First-principles data

GGA-PBEsol predicts that SnGeS2 in P4/mmm has an arithmetic mean of the Voigt and Reuss shear moduli of 38.80 GPa, a polycrystalline Young's modulus (Hill) of 97.13 GPa, an elastic stiffness coefficient c11 of 112.8 GPa, an elastic stiffness coefficient c12 of 67.47 GPa, an elastic stiffness coefficient c13 of 13.83 GPa and an elastic stiffness coefficient c33 of 170.8 GPa. GGA-PBE predicts that hexagonal indium nitride (remark: doubtful) has an arithmetic mean of the Voigt and Reuss shear moduli of 52.29 GPa, a polycrystalline Young's modulus (Hill) of 137.6 GPa, an elastic stiffness coefficient c11 of 200.8 GPa, an elastic stiffness coefficient c12 of 97.14 GPa, an elastic stiffness coefficient c13 of 77.77 GPa and an elastic stiffness coefficient c33 of 210.4 GPa. Experimentally, it has a C12 of 104 GPa (298 K). Experimentally, InN (P63mc) has a C11 of 225 GPa (film, grazing-incidence inelastic x-ray scattering), a C13 of 108 GPa (film, grazing-incidence inelastic x-ray scattering) and a C33 of 265 GPa (film, grazing-incidence inelastic x-ray scattering). PET-OMAD-S (machine-learned potential) gives Nb4AsP3 in C2 an arithmetic mean of the Voigt and Reuss shear moduli of 89.48 GPa and a polycrystalline Young's modulus (Hill) of 228.9 GPa. PET-MAD-S 1.6 (machine-learned potential) predicts that Ge5C3 in P-43m has an arithmetic mean of the Voigt and Reuss shear moduli of 94.89 GPa, a polycrystalline Young's modulus (Hill) of 228.5 GPa, an elastic stiffness coefficient c11 of 220.6 GPa, an elastic stiffness coefficient c12 of 82.56 GPa, an elastic stiffness coefficient c44 of 117.5 GPa and a νH of 0.204. MACE-MPA-0 (machine-learned potential) predicts that CaPbSe2 in R-3m has an arithmetic mean of the Voigt and Reuss shear moduli of 25.99 GPa, a polycrystalline Young's modulus (Hill) of 65.22 GPa, an elastic stiffness coefficient c11 of 76.81 GPa, an elastic stiffness coefficient c12 of 23.50 GPa, an elastic stiffness coefficient c13 of 31.72 GPa and an elastic stiffness coefficient c33 of 71.14 GPa. PET-MAD-S 1.6 (machine-learned potential) gives Ca4AlBi in P4mm an arithmetic mean of the Voigt and Reuss shear moduli of 16.71 GPa, a polycrystalline Young's modulus (Hill) of 42.12 GPa, an elastic stiffness coefficient c11 of 37.69 GPa, an elastic stiffness coefficient c12 of 21.00 GPa, an elastic stiffness coefficient c13 of 21.93 GPa and an elastic stiffness coefficient c33 of 67.37 GPa. SevenNet-l3i5 (machine-learned potential) gives InScN2 in P3m1 an arithmetic mean of the Voigt and Reuss shear moduli of 38.51 GPa, a polycrystalline Young's modulus (Hill) of 103.3 GPa, an elastic stiffness coefficient c11 of 195.2 GPa, an elastic stiffness coefficient c12 of 121.7 GPa, an elastic stiffness coefficient c13 of 93.37 GPa and an elastic stiffness coefficient c33 of 93.63 GPa. DFT-LDA predicts that SnGe3Se2Te2 in Pm (remark: doubtful) has an arithmetic mean of the Voigt and Reuss shear moduli of 19.09 GPa, a polycrystalline Young's modulus (Hill) of 48.11 GPa, a νH of 0.260, a polycrystalline P-wave velocity of 3.083 km/s, a transverse sound velocity vt of the polycrystalline aggregate of 1.756 km/s and an elastic-constant Debye temperature TD of 198.4 K. SevenNet-l3i5 (machine-learned potential) predicts that AlBP2 in R3m has an arithmetic mean of the Voigt and Reuss shear moduli of 49.75 GPa, a polycrystalline Young's modulus (Hill) of 128.2 GPa, an elastic stiffness coefficient c11 of 152.9 GPa, an elastic stiffness coefficient c12 of 69.08 GPa, an elastic stiffness coefficient c13 of 59.74 GPa and an elastic stiffness coefficient c33 of 239.0 GPa. MACE-MPA-0 (machine-learned potential) gives Co2HfGa2 in I4/mmm an arithmetic mean of the Voigt and Reuss shear moduli of 39.98 GPa, a polycrystalline Young's modulus (Hill) of 110.5 GPa, an elastic stiffness coefficient c11 of 166.4 GPa, an elastic stiffness coefficient c12 of 137.5 GPa, an elastic stiffness coefficient c13 of 154.3 GPa and an elastic stiffness coefficient c33 of 220.0 GPa. MACE-MPA-0 (machine-learned potential) predicts that In3As2Sb in P3m1 has an arithmetic mean of the Voigt and Reuss shear moduli of 18.04 GPa, a polycrystalline Young's modulus (Hill) of 47.88 GPa, an elastic stiffness coefficient c11 of 76.41 GPa, an elastic stiffness coefficient c12 of 34.01 GPa, an elastic stiffness coefficient c13 of 28.75 GPa and an elastic stiffness coefficient c33 of 79.89 GPa. PET-OMAD-S (machine-learned potential) gives Sn5Sb in Cm an arithmetic mean of the Voigt and Reuss shear moduli of 18.71 GPa and a polycrystalline Young's modulus (Hill) of 50.23 GPa. PET-OMat-S (machine-learned potential) predicts that IrCu in P-6m2 has an arithmetic mean of the Voigt and Reuss shear moduli of 80.05 GPa, a polycrystalline Young's modulus (Hill) of 214.4 GPa, an elastic stiffness coefficient c11 of 401.5 GPa, an elastic stiffness coefficient c12 of 192.3 GPa, an elastic stiffness coefficient c13 of 124.0 GPa and an elastic stiffness coefficient c33 of 337.2 GPa. PET-OMat-S (machine-learned potential) predicts that wurtzite AlN in P63mc has an arithmetic mean of the Voigt and Reuss shear moduli of 123.1 GPa, a polycrystalline Young's modulus (Hill) of 303.5 GPa, an elastic stiffness coefficient c11 of 375.5 GPa, an elastic stiffness coefficient c12 of 124.7 GPa, an elastic stiffness coefficient c13 of 85.71 GPa and an elastic stiffness coefficient c33 of 363.3 GPa. Experimentally, AlN (P63mc) has a shear modulus of 126 GPa (ceramic, hot-pressed), a Young's modulus of 345 GPa (298 K), a C11 of 411 GPa (wurtzite, single crystal, Brillouin scattering), a C12 of 145 GPa (wurtzite), a C13 of 99 GPa (wurtzite, 298 K) and a C33 of 395 GPa (hexagonal, single crystal, 298 K). PET-OMat-S (machine-learned potential) gives Au5Ag3Sn8 in P-3m1 an arithmetic mean of the Voigt and Reuss shear moduli of 14.85 GPa, a polycrystalline Young's modulus (Hill) of 41.36 GPa, an elastic stiffness coefficient c11 of 75.29 GPa, an elastic stiffness coefficient c12 of 60.91 GPa, an elastic stiffness coefficient c13 of 46.93 GPa and an elastic stiffness coefficient c33 of 124.1 GPa. PET-OMat-S (machine-learned potential) gives Y2MnFeO6 in P-6m2 (remark: not the ground state) an arithmetic mean of the Voigt and Reuss shear moduli of 69.00 GPa, a polycrystalline Young's modulus (Hill) of 180.4 GPa, an elastic stiffness coefficient c11 of 230.7 GPa, an elastic stiffness coefficient c12 of 109.1 GPa, an elastic stiffness coefficient c13 of 123.2 GPa and an elastic stiffness coefficient c33 of 231.2 GPa.